rSCAN predicts that L10 FeNi (space group P4/mmm, #123) has a calculated band gap of 0.00 eV.

PET-OMat-S (machine-learned potential) predicts that PtAl4 (space group Ccce, #68) has a lowest Γ-point phonon frequency excluding acoustic modes (imaginary reported as negative) of -37.20 cm-1.

PBEsol predicts that Hf2MoCN2 (space group P-3m1, #164) has a N(E) within ~0.2 eV of EF of 0.379 states/eV per atom.

HSE06@PBE gives K4SrSe2I2 (space group P4/mmm, #123) a calculated minimum vertical band gap of 2.736 eV.

PBEsol predicts that N-phase sodium niobium oxide has a calculated minimum vertical band gap of 2.663 eV. Experimentally, NaNbO3 (Pbcm) has a smallest direct gap of 4.45 eV (295 K, spectroscopic ellipsometry).

PET-OMat-S+D3(BJ) (machine-learned potential) predicts that ordered W0.25Mo0.75S2 (space group Imm2, #44) (remark: without LO-TO splitting) has a top zone-centre optical mode of 461 cm-1.

r2SCAN gives Li2Fe2SeO6 (space group C2/m) a largest on-site spin moment of 4.050 μB.

PBEsol gives SrPd2AsP (space group I4mm, #107) a N(E) within ~0.2 eV of EF of 0.377 states/eV per atom.

PBEsol gives Li4NbAu3O8 (space group C2/m) a N(E) within ~0.4 eV of EF of 0.263 states/eV per atom.

PBE+U predicts that Sr2HfCrO6 (space group C2/m, #12) has a largest on-site spin moment of 2.060 μB.

r2SCAN+rVV10 predicts that an atomically thin sheet of ordered GeSe0.5Te0.5 (+3% biaxial strain in its plane) has a direction-averaged hole mass mh (harmonic mean) of 0.288 m_e, a ΔE vs. the undeformed cell of 12.65 meV per atom and a mean normal membrane stress (tension positive) of 2.938 N/m.

SCAN predicts that cubic SrVO3 (space group Pm-3m) has a N(E) within ~0.2 eV of EF of 0.289 states/eV per atom.

PBE predicts that TiV2WN4 (space group Pmm2, #25) (-0.8% biaxial strain in the (001) plane) has a longest W bond length in the first coordination shell of 2.114 Å and an out-of-plane strain normal to (001) of 0.409 %.

r2SCAN predicts that ordered Mg0.25Hg0.25Zn0.5S (space group P3m1, #156) (P3m1 order with 30% unlike pairs) has a volume of 21.8 Å³/atom.

PBEsol predicts that MgZn2O3 (space group P3m1, #156) (-3% biaxial strain in the (0001) plane, other dimensions held) has a lowest Γ-point phonon frequency excluding acoustic modes (imaginary reported as negative) of 48.44 cm-1.

PBE gives C40 molybdenum disilicide a shear modulus (VRH average) of 149.6 GPa, a Hill Young's modulus EH of 361.5 GPa, an elastic stiffness constant C11 of 404.9 GPa, an elastic stiffness constant C12 of 72.87 GPa, an elastic stiffness constant C13 of 124.0 GPa and an elastic stiffness constant C33 of 414.5 GPa. In the lab, MoSi2 (I4/mmm) shows a Young's modulus of 421.69 GPa (293 K). In the lab, MoSi2 (tetragonal, I4/mmm) shows a shear modulus of 166.5 GPa (sample density 6.041 g/cm3, about 97% dense).

AM05 gives platinum silicide (space group P6_3mc, #186) a N(E) within ~0.2 eV of EF of 0.318 states/eV per atom, a mean carrier speed at the Fermi energy of 9.355 10⁵ m/s and a ΔE (vs. Pnma phase) of 405.9 meV per atom.

AM05 predicts that inverse perovskite Ti3InC has a calculated band gap of 0.00 eV.

revPBE+U+D3(BJ)-ATM gives ordered Mg0.75Zn0.25O (space group P4/mmm, #123) a volume of 9.5 Å³/atom.

PBE predicts that HfWN (space group Cmmm, #65) has a volume of 13.9 Å³/atom.

PBEsol predicts that GaAlSe3 (space group C2/m, #12) (remark: doubtful: the gap is so narrow that the bands may be inverted) has an electron effective mass m* of 0.08 m_e.

MACE-MPA-0 (machine-learned potential) gives InGa2As3 (space group R3) a volume of 25.8 Å³/atom.

rev-vdW-DF2 predicts that AlBN2 (space group Pmm2) has a volume of 9.9 Å³/atom.

GFN1-xTB (tight binding) gives ordered In0.5Ga0.5N (space group P3m1, #156) (+3.6% shear strain between [0001] and [1-100]) a ΔE vs. the undeformed cell of 1.897 meV per atom and a shearing stress of 1.124 GPa.

PBEsol predicts that LuYNi2In (space group Amm2) (+3% biaxial strain in the (100) plane) has a longest Lu bond length in the first coordination shell of 2.836 Å and an out-of-plane strain normal to (100) of -2.955 %.

PBE0@PBE predicts that PbCaZrHfO6 (space group F-43m, #216) has a calculated band gap of 5.19 eV.

SCAN gives ZrTiO4 (space group I-4m2) a volume of 12.9 Å³/atom.

PBE+D3(BJ) gives ordered Hf0.5Zr0.5SeTe (space group Pm, #6) (-1.6% uniaxial strain along [001]) a longest Hf bond length in the first coordination shell of 2.886 Å and a mean strain normal to the load axis of 0.286 %.

GFN1-xTB (tight binding) gives TiSi3Ge4 (space group P-43m, #215) (remark: doubtful: the gap is so narrow that the bands may be inverted) an electron effective mass m* of 1.19 m_e.

PBEsol predicts that an atomically thin sheet of TiWS2Se2 has a heat of formation of -0.84 eV per atom.

HSE06@PBE gives CdSnGe2O7 (space group C2, #5) (+2% uniaxial strain along [100], other dimensions held) a calculated minimum vertical band gap of 3.691 eV.

HSE06@PBE gives ordered Ca0.25Sr0.75O2 (space group R-3, #148) a calculated band gap of 5.31 eV.